{"formula": "SiW", "sg": "P4/nmm", "xc": "HSE12s", "volume [Å³ per atom]": 13.9}
{"formula": "Na₂TeI₆", "sg": "P3̄1m", "xc": "rVV10", "volume [Å³ per atom]": 39.0}
{"formula": "BeCd₄S₅", "sg": "I4̄m2", "xc": "PET-OMAD-S (machine-learned potential)", "volume [Å³ per atom]": 22.3}
{"formula": "HfNbTi₂N₂", "sg": "Pm", "xc": "PET-MAD-S 1.6 (machine-learned potential)", "volume [Å³ per atom]": 13.2}
{"formula": "Hg₆ZnS₂Se₅", "sg": "R3m", "xc": "HSE06", "volume [Å³ per atom]": 27.5}
{"formula": "MgLaPd₂Ge", "sg": "I4̄m2", "xc": "TM", "volume [Å³ per atom]": 20.0}
{"formula": "TiPd7", "sg": "I4/mmm", "xc": "HSE06", "volume [Å³ per atom]": 14.8}
{"formula": "RbCdF₂Br", "sg": "P4mm", "xc": "r2SCAN+D4", "volume [Å³ per atom]": 24.1}
{"formula": "SrLaIr₄", "sg": "F4̄3m", "xc": "r2SCAN-L", "volume [Å³ per atom]": 19.4}
{"formula": "zinc peroxide", "sg": "Pa3̄", "case": "under biaxial strain of +1% in the (001) plane", "xc": "AM05", "volume [Å³ per atom]": 9.8}
{"formula": "CaSnTe2", "sg": "P4/mmm", "case": "-4.5% biaxial strain in the (001) plane", "xc": "r2SCAN", "volume [Å³ per atom]": 30.0}
{"formula": "hexagonal CsMgCl3", "sg": "P63/mmc", "xc": "PBEsol", "volume [Å³ per atom]": 27.6}
{"formula": "RbFeO₆Cl", "sg": "P312", "xc": "PBEsol", "volume [Å³ per atom]": 13.5}
{"formula": "GeBiTe₂Se", "sg": "C2", "case": "under biaxial strain of +1% in the (001) plane", "xc": "r2SCAN+D3(BJ)", "volume [Å³ per atom]": 32.7}
{"formula": "MoPdNi₄", "sg": "F4̄3m", "xc": "HSE12", "volume [Å³ per atom]": 11.6}
{"formula": "Mn2FeCo3Si6", "sg": "C2/m", "xc": "r2SCAN", "volume [Å³ per atom]": 10.3}
{"formula": "Cs₅F₄Cl", "sg": "C2/m", "xc": "r2SCAN+D4", "volume [Å³ per atom]": 29.7}
{"formula": "Sc₃AlN₄", "sg": "I4/mmm", "case": "at a pressure of 10 GPa", "xc": "r2SCAN", "volume [Å³ per atom]": 10.3}
{"formula": "lithium hydride", "sg": "R3m", "case": "under biaxial strain of -1.5% in the (0001) plane", "xc": "PET-MAD-S 1.6 (machine-learned potential)", "volume [Å³ per atom]": 7.8, "observed": "unstrained LiH (Fm-3m): volume = 8.45 Å³/atom (diffraction)"}
{"formula": "ZnMoN₂", "sg": "P6₃/mmc", "case": "under biaxial strain of -0.5% in the (0001) plane", "xc": "AM05", "volume [Å³ per atom]": 9.6}
{"formula": "CsLiSnBr₅Cl", "sg": "P1", "xc": "r2SCAN+D3(BJ)", "volume [Å³ per atom]": 35.9}
{"formula": "molybdenum phosphide", "sg": "P6̄m2", "case": "under biaxial strain of -2% in the (112̄0) plane", "xc": "HISS", "volume [Å³ per atom]": 13.6, "observed": "unstrained MoP (P-6m2): volume = 14.35 Å³/atom (diffraction)"}
{"formula": "CsCl-type LaCd", "sg": "Pm-3m", "xc": "WC", "volume [Å³ per atom]": 28.5, "observed": "volume = 29.66 Å³/atom (diffraction)"}
{"formula": "ZrNi2Si2", "sg": "I4/mmm", "case": "+2.4% biaxial strain in the (001) plane", "xc": "LDA", "volume [Å³ per atom]": 13.5, "observed": "unstrained ZrNi2Si2 (I4/mmm): volume = 13.61 Å³/atom (diffraction)"}